crystal & space group & case & theory & remark & result & expt. \\
\hline
orthorhombic Al$_2$SiO$_5$ & #63 & (001)-oriented surface, 4.5 Å film & DFT (PBE) & - & ionization energy 5.14 eV & - \\
rhombohedral In$_2$CN & #166 & - & DFT (PBE) & - & density of states within about 0.4 eV of the Fermi level 0.417 states/eV per atom & - \\
Janus SnSSe & - & nanosheet, 4 layers & PBE+D3(BJ) & - & mean distance to the nearest neighbour 2.639 Å; height between the outermost atoms 20.88 Å; mean spacing of the layers 5.934 Å & - \\
TiNbO4 & Cmmm & - & DFT (PBEsol) & - & formation energy -2.91 eV/atom & - \\
orthorhombic W$_2$Re intermetallic & #69 & (001)-oriented surface, 6.6 Å film & DFT (PBEsol) & - & work function 4.94 eV & - \\
body-centered cubic Au & - & neutral hydrogen interstitial ($\mathrm{H_{i}}$), 32-atom cell, from the pure elements & PBE+D3(BJ) & doubtful: it includes the strain energy of another functional's geometry & formation energy 0.72 eV & - \\
orthorhombic Hf$_3$ZrO$_8$ (hafnium zirconium oxide) & #25 & neutral vacant hafnium site ($\mathrm{Va_{Hf}}$) (site 2 of 2), 24-atom cell, from the pure elements & DFT (PBEsol) & - & formation energy 17.11 eV & - \\
FeSi-type AlPt & - & (001)-oriented surface, 7.3 Å film & DFT (PBEsol) & - & work function 4.62 eV & - \\
tetragonal Sc$_3$InN$_4$ (scandium indium nitride) & #123 & - & DFT-LDA & - & computed widest gap near the Fermi level 0.207 eV; computed gap between filled and empty levels 0.207 eV & - \\
monoclinic SnGe$_2$Si$_3$N$_8$ & #6 & neutral vacant nitrogen site ($\mathrm{Va_{N}}$) (site 1 of 8), 28-atom cell, from the pure elements & DFT-LDA & doubtful: it includes the strain energy of another functional's geometry & formation energy 4.39 eV & - \\
hexagonal Mg$_7$Ti intermetallic & #187 & lithium-for-magnesium substitution ($\mathrm{Li_{Mg}}$) (site 1 of 3), 1 in 21 & MACE-MPA-0 (machine-learned potential) & - & substitution energy 0.10 eV & - \\
tetragonal LiLaGa$_6$ intermetallic & #123 & - & DFT (PBEsol) & - & volume 18.6 Å³/atom & - \\
InAlN2 & I-42d & (110) surface, 5.0 Å film & DFT (PBEsol) & - & ionization energy 5.08 eV & - \\
TaMoSe4 & P-6m2 & neutral Mo vacancy, 24-atom cell & rev-vdW-DF2 & - & density of states within about 0.4 eV of the Fermi level 0.722 states/eV per atom & - \\
TaMoS$_4$ (tantalum molybdenum sulfide) & - & phosphorus-for-sulfur substitution ($\mathrm{P_{S}}$) (next to 1 Mo and 2 Ta) in a sheet, 4.17% P & optB86b-vdW & - & work function 6.08 eV & - \\
orthorhombic Ca$_2$Ge & - & (010)-oriented surface, 9.6 Å film & hybrid DFT (HSE06) & - & computed smallest direct gap 0.403 eV & - \\
trigonal InGaN$_2$ (indium gallium nitride) & #156 & - & DFT-LDA & doubtful & computed widest gap near the Fermi level 0.432 eV & In0.5Ga0.5N (alloy, wurtzite, P63mc): band gap 1.75 eV (film, 295 K, optical absorption) \\
ThSiO$_4$ & - & slab cut parallel to the (110) plane, about 13 Å thick, with Se for the outermost O & hybrid DFT (HSE06) & - & electron affinity 3.28 eV & - \\
trigonal InGaSc$_2$N$_4$ (indium gallium scandium nitride) & #156 & neutral vacant scandium site ($\mathrm{Va_{Sc}}$) (site 2 of 2), 32-atom cell, from the pure elements & DFT (r2SCAN) & - & formation energy 10.46 eV & - \\
monoclinic In$_3$Al$_2$P$_5$ (indium aluminum phosphide) & #8 & antimony-for-phosphorus substitution ($\mathrm{Sb_{P}}$) (site 4 of 5), 1 in 15 & DFT (PBE) & - & computed widest gap near the Fermi level 0.739 eV; computed gap between filled and empty levels 0.739 eV & In3Al2P5 (alloy, P63mc): band gap 2.23 eV (nanostructure, 300 K, photoluminescence) \\
orthorhombic CeLaAl2Si2 & No. 44 & - & DFT (PBEsol) & doubtful: it includes the strain energy of another functional's geometry & formation energy -0.62 eV/atom & - \\
MgCdZnO3 & P3m1 & neutral Cd vacancy, 24-atom cell & DFT (PBEsol) & - & net spin moment of the cell 2 μB; largest spin moment on one atom 0.225 μB & - \\
Au3In & Pmmn & (100) surface, 4.7 Å film & DFT (PBE) & - & work function 4.62 eV & - \\
GaAl5P6 & Pm & S substituting for P (site 6 of 6), 1 in 12 & DFT-LDA & doubtful & net spin moment of the cell 0.000 μB; largest spin moment on one atom 0.000 μB & - \\